Computed values

trigonal ordered MgSe0.5Te0.5 [P3m1, #156] by GGA-PBEsol => volume 29.6 Å³/atom
tetragonal WVSi4 [P4/nmm, #129] by r²SCAN => volume 13.0 Å³/atom
rhombohedral C5N4 [R3c, #161], 1.5 GPa by HSE06+D3 => volume 13.2 Å³/atom
orthorhombic Pb3SnS2Se2 [Cmmm, #65], 4 GPa by DFT-LDA => volume 24.2 Å³/atom
tetragonal IrIn2 [P4/mmm, #123] by r²SCAN => volume 20.4 Å³/atom
monoclinic W2SnS3Se3 [Cm, #8] by PET-OMat-S+D3(BJ) (machine-learned potential) => volume 20.6 Å³/atom
monoclinic Ca3La2 [C2/m, #12] by HISS => volume 42.8 Å³/atom
monoclinic V2W [C2/m, #12] by r²SCAN => volume 14.1 Å³/atom
rhombohedral SrMnF6 [R-3m, #166] by GGA-PBEsol => volume 12.3 Å³/atom
cubic Nb3Sb [Pm-3n, #223], +1.2% (110) biaxial strain by GGA-PBEsol => volume 18.2 Å³/atom [experiment: unstrained Nb3Sb (Pm-3n): volume = 18.19 Å³/atom (diffraction)]
monoclinic Al3SeS [P2/m, #10] by vdW-DF3-opt2 => volume 20.3 Å³/atom
trigonal InBiCl6 [P312, #149] by HSE06+D3 => volume 30.5 Å³/atom
hexagonal Al5C3N [P63mc, #186], under uniaxial strain of +0.5% in the [11-20] direction by r²SCAN => volume 11.3 Å³/atom [experiment: unstrained Al5C3N (P63mc): volume = 11.22 Å³/atom (diffraction)]
monoclinic Tl2InH3F6 [C2/m, #12] by r²SCAN => volume 19.2 Å³/atom
SrCaTe2 [R3m] by MS0 => volume 35.8 Å³/atom
trigonal AuAlS2 [P3m1, #156] by GGA-PBEsol => volume 17.7 Å³/atom